DFT results

[HSE06 hybrid DFT] Pb7SSe2Te4 in P1, neutral Pb self-interstitial, cell size N_atoms = 28: computed widest gap near the Fermi level = 0.244 eV, computed gap between filled and empty levels = 0.239 eV
[rVV10] ZnBr2 in P42/nmc, Ga substituting for Zn, 1 in 8: computed widest gap near the Fermi level = 1.484 eV, computed gap between filled and empty levels = 0.000 eV
[r2SCAN+D3(BJ)-ATM] wurtzite-derived Mg2PN3: computed widest gap near the Fermi level = 4.341 eV, computed gap between filled and empty levels = 4.341 eV [experimental value: band gap 5.3 eV (powder, N K-edge X-ray emission and absorption spectroscopy)]
[HLE16] ordered W0.5Mo0.5S1.5Te0.5 in R3m, Sb substituting for Te, sublattice concentration 1/4: computed widest gap near the Fermi level = 0.314 eV, computed gap between filled and empty levels = 0.000 eV
[HISS] 8H-ZnS in P63mc, Hg substituting for Zn (site 2 of 4), doped with 3.12% mercury: computed widest gap near the Fermi level = 3.659 eV, computed gap between filled and empty levels = 3.659 eV [experimental value: undoped ZnS (8H, P63mc): band gap 3.83 eV]
[r2SCAN meta-GGA] ordered SnS1.5Te0.5, neutral Te vacancy in a sheet, cell size N_atoms = 36: computed widest gap near the Fermi level = 0.851 eV, computed gap between filled and empty levels = 0.000 eV
[r2SCANh] kesterite Cu2ZnGeS4: computed widest gap near the Fermi level = 1.819 eV, computed gap between filled and empty levels = 1.819 eV [experimental value: band gap 2.25 eV (single crystal, spectroscopic ellipsometry at room temperature)]
[DD-r2SCANH] monoclinic GaTe in C2/m, Hg substituting for Ga (site 1 of 3), doped with 16.7% mercury (remark: doubtful: the moment doesn't fit the electron count, so bands are partly filled on this k-mesh): computed widest gap near the Fermi level = 1.133 eV, computed gap between filled and empty levels = 0.000 eV, net spin moment of the cell = 0.556 μB, largest spin moment on one atom = 0.209 μB [experimental value: undoped GaTe (monoclinic layered, C2/m): band gap 1.66 eV (photoluminescence)]
[HSE06 hybrid DFT] ZrTi2O6 in C2, neutral Zr vacancy, cell size N_atoms = 36 (remark: doubtful): computed widest gap near the Fermi level = 2.188 eV
[PBE0] NiTa2O6 in P42/mnm (remark: doubtful: the k-points may have missed a band edge, or a crossing of bands): computed widest gap near the Fermi level = 5.235 eV, computed gap between filled and empty levels = 5.235 eV
[HSE06 hybrid DFT] Cd5OS4 in I-4m2: computed widest gap near the Fermi level = 1.708 eV, computed gap between filled and empty levels = 1.708 eV
[HSE06+D3(BJ)] ordered InTe0.125S0.375Se0.5 in Pm, neutral S on the Se site (site 4 of 4), cell size N_atoms = 32: computed widest gap near the Fermi level = 1.330 eV, computed gap between filled and empty levels = 1.330 eV
[HSE06 hybrid DFT] ordered Ga0.125Al0.875N in Fmm2: computed widest gap near the Fermi level = 4.336 eV, computed gap between filled and empty levels = 4.336 eV
[HSEsol] CuAlTe2, neutral Te vacancy (site 1 of 2) in a sheet, cell size N_atoms = 36: computed widest gap near the Fermi level = 1.786 eV, computed gap between filled and empty levels = 1.786 eV
[HSE06+D3(BJ)] orthorhombic SiSe2, Mo substituting for Si, sublattice concentration 1/12 (remark: doubtful): computed widest gap near the Fermi level = 1.471 eV [experimental value: undoped SiSe2 (phase not stated): band gap 2.4 eV]
[r2SCAN meta-GGA] BaYAgSSe2 in Cmcm, neutral Y-on-Ag antisite, 36-atom cell (remark: doubtful: the moment doesn't fit the electron count, so bands are partly filled on this k-mesh): computed widest gap near the Fermi level = 1.837 eV, computed gap between filled and empty levels = 0.000 eV